Within HISS, tetragonal Cu1 Hf2 N1 Zr1 (P4/mmm, No. 123) (in the Hf<sub>2</sub>ZrAgN lattice) is found to have a density of states within about 0.2 eV of the Fermi energy of 0.319 states/eV per atom. AgSO4 (I-4) was studied in HSE06, where its volume equals 14.4 Å^3/atom. Within vdW-DF3-opt1, C15 NaPt<sub>2</sub> (Fd-3m, No. 227) is found to have a volume of 17.6 Å^3/atom. In the lab, it shows a volume of 17.45 Å³/atom (diffraction). Within r²SCANh, cubic Au1 Ge1 Sc1 (F-43m, No. 216) is found to have a calculated E<sub>gap</sub> of 0.69 eV. tetragonal As1 Br5 Cs2 (I4mm, No. 107) was studied in PBEsol, where its elastic stiffness coefficient c<sub>33</sub> equals 16.37 GPa, its elastic stiffness coefficient c<sub>44</sub> equals 7.52 GPa, its Poisson's ratio (Voigt–Reuss–Hill average) equals 0.262, its polycrystalline longitudinal sound velocity equals 2.092 km/s, its polycrystalline shear wave velocity equals 1.188 km/s and its Debye temperature from elastic wave velocities equals 116.6 K. Within HISS, orthorhombic Al1 As3 Ga2 (Cmc2<sub>1</sub>, No. 36) is found to have a calculated E<sub>g</sub>^dir of 2.108 eV. hexagonal Pd1 Sn1 Y1 (P-62m, No. 189) was studied in PBEsol, where its wavenumber of the lowest-lying optical phonon at the Brillouin zone centre (negative if imaginary) equals 95.46 cm-1. trigonal O1 Sc6 (P-31m, No. 162) was studied in r2SCAN, where its E<sub>f</sub> equals -0.91 eV atom⁻¹. orthorhombic Fe1 S1 Sb1 (Pmn2<sub>1</sub>, No. 31) was studied in HSE06, where its density of states within about 0.2 eV of the Fermi energy equals 0.199 states/eV per atom, its spin polarization near the Fermi level equals 47.19 % and its maximum local spin moment equals 1.536 μ_B. hexagonal CrSi<sub>2</sub> was studied in PBEsol, where its volume equals 11.6 Å^3/atom. In experiments on it, the volume is 12.02 Å³/atom (diffraction). orthorhombic Cr2 Hf6 In3 Nb1 (Cmmm, No. 65) was studied in PBEsol, where its K<sub>0</sub> equals 126 GPa. Within PET-MAD-S 1.6+D3(BJ) (machine-learned potential), SiCl4 (C2/c) (at 3 GPa) (remark: without LO-TO splitting) is found to have a highest Γ-point phonon frequency of 627 cm-1. orthorhombic O2 Sn1 (Ibam, No. 72) (at 6 gigapascals) was studied in HSE06+D3, where its a-axis length equals 5.078 angstrom, its b-axis lattice constant equals 5.476 angstrom, its c-axis lattice parameter equals 5.637 angstrom, its density ρ equals 6.386 g/cm³, its average distance from each atom to its closest neighbor equals 1.977 angstrom and its average Sn-site bond length (4 nearest neighbors) equals 1.977 angstrom. Experiment gives O2 Sn1 (tetragonal, P42/mnm) at ambient pressure a density of 6950 kg/m³ (293 K). InGa2Sb3 (Imm2) was studied in AM05, where its G<sub>VRH</sub> equals 27.72 GPa, its Hill Young's modulus E<sub>H</sub> equals 69.56 GPa, its Poisson's ratio (Voigt–Reuss–Hill average) equals 0.255, its H<sub>V</sub> (empirical estimate) equals 4.186 GPa, its polycrystalline longitudinal sound velocity equals 3.908 km/s and its polycrystalline shear wave velocity equals 2.242 km/s. tetragonal Ag1 V1 (P4/nmm, No. 129) (at 16 gigapascals) was studied in HSE12s, where its density of states within about 0.2 eV of the Fermi energy equals 0.583 states/eV per atom and its ⟨v<sub>F</sub>⟩ equals 4.737 10⁵ m/s. rhombohedral Fe3 Ge2 Mo3 (R32, No. 155) was studied in r2SCAN, where its spin polarization near the Fermi level equals 5.89 %, its highest phonon frequency at q = 0 for the cell used in the calculation equals 304.4 cm-1 and its maximum local spin moment equals 2.578 μ_B. monoclinic P2 Se1 (P2<sub>1</sub>/m, No. 11) (biaxial ε<sub>∥</sub> = -1.5%, (001) plane) was studied in r²SCAN+D3(BJ), where its strain-induced change in total energy equals 4.256 meV per atom and its average in-plane normal stress (+ tensile, − compressive) equals -2.244 GPa. Within r²SCAN+D3(BJ), rhombohedral H6 Li2 Mg1 Zn1 (R3, No. 146) is found to have a volume of 8.6 Å^3/atom. Within LDA, rhombohedral Bi2 Cs2 K2 Zn1 (R-3m, No. 166) is found to have a direction-averaged hole mass m<sub>h</sub> (harmonic mean) of 1.129 m_0, a G<sub>VRH</sub> of 6.42 GPa, a Hill Young's modulus E<sub>H</sub> of 16.81 GPa, an elastic stiffness coefficient c<sub>11</sub> of 25.99 GPa and an elastic stiffness coefficient c<sub>12</sub> of 11.36 GPa. rhombohedral Bi1 P2 Rb1 Zn4 (R-3m, No. 166) was studied in PET-MAD-S 1.6 (machine-learned potential), where its elastic stiffness coefficient c<sub>44</sub> equals 20.93 GPa, its Poisson's ratio (Voigt–Reuss–Hill average) equals 0.264, its polycrystalline longitudinal sound velocity equals 3.863 km/s, its polycrystalline shear wave velocity equals 2.188 km/s and its Debye temperature from elastic wave velocities equals 253.3 K. Within PBE0-1/3+SOC, orthorhombic F1 H2 Na3 (Immm, No. 71) is found to have a Debye temperature from elastic wave velocities of 498.2 K. rhombohedral H6 Os1 Th1 (R-3m, No. 166) was studied in r2SCAN, where its wavenumber of the lowest-lying optical phonon at the Brillouin zone centre (negative if imaginary) equals 62.56 cm-1, its average ε<sub>∞</sub> equals 8.197, its zero-frequency electronic refractive index (directional average) equals 2.863 and its double refraction (n<sub>e</sub> − n<sub>o</sub>) equals 0.091. Within LDA, orthorhombic C4 Mo3 W1 (Pmm2, No. 25) is found to have a density of states within about 0.2 eV of the Fermi energy of 0.200 states/eV per atom. orthorhombic Hg1 Se4 Te1 Zn4 (Imm2, No. 44) was studied in PET-OMAD-S+D3(BJ) (machine-learned potential), where its wavenumber of the lowest-lying optical phonon at the Brillouin zone centre (negative if imaginary) equals 25.03 cm-1. HgZn2S2Te (P3m1) was studied in PET-OMat-S (machine-learned potential), where its K<sub>0</sub> equals 50 GPa. Within PET-OMat-S (machine-learned potential), tetragonal In1 Mg2 Pt1 Sr1 (I4mm, No. 107) is found to have a G<sub>VRH</sub> of 17.07 GPa, a Hill Young's modulus E<sub>H</sub> of 45.47 GPa, an elastic stiffness coefficient c<sub>11</sub> of 55.08 GPa, an elastic stiffness coefficient c<sub>12</sub> of 36.14 GPa, an elastic stiffness coefficient c<sub>13</sub> of 40.01 GPa and an elastic stiffness coefficient c<sub>33</sub> of 67.18 GPa. Ga3P2Bi (P3m1) was studied in r2SCAN (remark: doubtful; metallic, and in good metals electrons carry most of the heat; the lattice part leaves out scattering by electrons, so may be too high), where its κ<sub>L</sub>,c(300 K) equals 5.569 W/m·K. Mg2ZnCu2O5 (Imm2) (on the lattice of Mg2ZnCd2O5) was studied in HSE06 (remark: doubtful), where its calculated E<sub>gap</sub> equals 1.87 eV. Within r2SCAN, orthorhombic Fe1 Mn1 Nb4 Ta4 (Cmmm, No. 65) is found to have a density ρ of 12.23 g/cm³, an average distance from each atom to its closest neighbor of 2.731 angstrom, an a-axis length of 4.488 angstrom, a b-axis lattice constant of 16.24 angstrom, a c-axis lattice parameter of 4.492 angstrom and a mean interatomic distance between manganese and its 8 nearest neighbouring atoms of 2.699 angstrom. KIrSe2 (R3m) was studied in PET-OMat-S (machine-learned potential) (remark: without LO-TO splitting), where its highest Γ-point phonon frequency equals 210 cm-1. Within HSE06, rutile GeO<sub>2</sub> (P4<sub>2</sub>/mnm, No. 136) (biaxial ε<sub>∥</sub> = -1%, (110) plane) is found to have a calculated E<sub>g</sub>^dir of 3.970 eV. Experimentally, unstrained GeO2 (rutile, P42/mnm) has a band gap of 4.6 eV. Within vdW-DF3-opt1, Au2TeSe (Cmc21) is found to have a density of states within about 0.4 eV of the Fermi energy of 0.325 states/eV per atom.